## C<sub>10</sub>H<sub>12</sub>N<sub>2</sub>O<sub>6</sub>S<sub>2</sub> (space group P2<sub>1</sub>/c)
r²SCAN+rVV10 results
formation energy: -0.42 eV/atom

## K<sub>3</sub>Sc<sub>2</sub>TiTe<sub>6</sub> (space group C2/m)
r²SCAN+rVV10 results
energy above hull: 9 meV/atom
cohesive energy: 3.92 eV/atom
density: 4.50 g/cm³
formation energy with spin-orbit coupling: -1.321 eV/atom

## KCuRhBr<sub>6</sub> (space group C2)
r²SCAN+U+rVV10 results
energy above hull: 59 meV/atom
density: 4.30 g/cm³

## Sr<sub>6</sub>GaN<sub>5</sub> (space group P6<sub>3</sub>/mcm)
DFT (r2SCAN) results
electron effective mass: 0.35 m_e

## Fe(IO3)3 (space group P63)
DFT (r2SCAN) results
electron density of states mass: 13 m_e
effective density of conduction states at 300 K: 1.2e+21 per cm³
distance to the next conduction band of its spin: 0.00 eV
hole mass: 3.0 m_e
hole density of states mass: 4.4 m_e
effective density of valence states at 300 K: 2.4e+20 per cm³

## HfNiIr<sub>2</sub> (space group P4/mmm)
DFT (r2SCAN) results
colour CIELAB (L*): 77
colour CIELAB (a*): 1
colour CIELAB (b*): -6
colour CIELAB (C*): 6

## ZnAlCrS4 (space group Imma)
DFT (r2SCAN) results
electron mass (along a): 0.52 m_e
electron mass (along b): 0.74 m_e
electron mass (along c): 1.7 m_e

## Mg(NO<sub>3</sub>)<sub>2</sub> (space group Pca2<sub>1</sub>)
r²SCAN shifted to the HSE06 gap results
onset of direct absorption at 1 per μm: 5.76 eV
calculated onset above band gap: 0.05 eV
onset of direct absorption at 10 per μm: 6.45 eV
direct absorption at 589 nm: 0.00 per μm
efficiency of an ideal solar cell 0.5 μm thick by direct absorption: 0.0 %

## Zr<sub>2</sub>V<sub>3</sub>Ru (space group P6<sub>3</sub>/mmc)
DFT (r2SCAN) results
states at the Fermi level per eV per atom of its element (Zr 4d): 0.37
states at the Fermi level per eV per atom of its element (V 3d): 0.96
states at the Fermi level per eV per atom of its element (Ru 4d): 0.17

## LiBaPuTe3 (space group Cmcm)
hybrid DFT (HSE06) results
calculated band gap: 1.65 eV

## LaAl(PO<sub>4</sub>)<sub>2</sub> (space group P-3)
DFT (r2SCAN) results
energy above hull: 24 meV/atom
cohesive energy: 6.14 eV/atom
density: 4.25 g/cm³

## Li<sub>2</sub>FeScO<sub>4</sub> (space group Imma)
r²SCAN+U results
distance to the next valence band of its spin: 0.12 eV

## L21 TmPd₂Sn
DFT (r2SCAN) results
electrons per atom (filled shells, Tm 5d): 2.1
band centre from the Fermi level (filled shells, Tm 5d): -3.06 eV
electrons per atom (filled shells, Pd 4d): 9.3
band centre from the Fermi level (filled shells, Pd 4d): -3.37 eV
electrons per atom (filled shells, Sn 5s): 1.3
band centre from the Fermi level (filled shells, Sn 5s): -8.05 eV

## BaAgAu<sub>4</sub>In<sub>2</sub> (space group R-3m)
DFT (r2SCAN) results
field gradient Vzz (Ba): -3.15 ×10²¹ V/m²
field gradient's asymmetry (Ba): 0.00
quadrupole coupling size (Ba): 18.0 MHz
highest NQR line (Ba): 9.00 MHz
field gradient Vzz (Ag): 3.96 ×10²¹ V/m²
field gradient's asymmetry (Ag): 0.00

## Zr<sub>2</sub>Te<sub>3</sub> (space group P2<sub>1</sub>/m)
r²SCAN+rVV10 results
elastic constant (C46): 8.7 GPa

## Ca<sub>6</sub>RhAg<sub>2</sub> (space group P-62m)
DFT (r2SCAN) results
plasma frequency: 2.65 eV
rms Fermi velocity: 4.22 ×10⁵ m/s
resistivity times mean free path: 32.4 ×10⁻¹⁶ Ω m²
lowest plasma frequency: 2.60 eV
highest plasma frequency: 2.77 eV
resistivity times mean free path along best axis: 27.5 ×10⁻¹⁶ Ω m²

## LiGaHfCl6 (space group P-31c)
r²SCAN + SOC results
valence spin splitting: 0.00 meV
valence spin splitting coefficient α: 0.00 eV Å
conduction spin splitting: 0.00 meV
conduction spin splitting coefficient α: 0.00 eV Å

## PbCe₂Cl₂ (space group P3̄m1)
r²SCAN+rVV10 results
electron effective mass: 3.60 m_e

## La<sub>4</sub>RuPt (space group C2/c)
DFT (r2SCAN) results
interband ε2 (3 eV): 13
interband ε2 (5 eV): 8.3

## La<sub>2</sub>AuAl<sub>6</sub>Si<sub>4</sub> (space group R-3m)
DFT (r2SCAN) results
formation energy: -0.47 eV/atom

## SrSn5Te6 (space group C2/m)
hybrid DFT (HSE06) results
calculated least direct gap: 0.67 eV
calculated band gap with spin-orbit coupling: 0.51 eV
calculated least direct gap with spin-orbit coupling: 0.51 eV

## La₂ThRe₂N₆ (space group I4/mmm)
DFT (r2SCAN) results
absorption of a small sphere in water (400 to 700 nm): 15 μm²/μm³
absorption of a small sphere in water (700 to 1350 nm): 8.4 μm²/μm³

## Ni7(PO4)6 (space group C2/m)
r²SCAN+U results
mean Bader charge (Ni): 1.49 e
mean Bader charge (P): 3.86 e
mean Bader charge (O): -1.40 e

## AgBiOSe (space group Pca2<sub>1</sub>)
DFT (r2SCAN) results
calculated least direct gap: 1.30 eV
calculated band gap with spin-orbit coupling: 0.78 eV
experimental value: AgBiOSe (P4/nmm): band gap = 0.95 eV (powder, diffuse reflectance)